Computed values

formula & symmetry & system & method & result & measured \\
\hline
orthorhombic Sr₂SnO₄ (distrontium stannate) & #64 & substitutional rhenium impurity at the tin site, 1/4 substitution & DFT (LDA) & total spin magnetic moment of the cell 3.003 μB; maximum local spin moment 2.160 μB & - \\
cubic ZrN & - & - & r2SCAN+SOC & mean atomic volume 12.1 Å³ per atom & volume 11.99 Å³/atom (diffraction) \\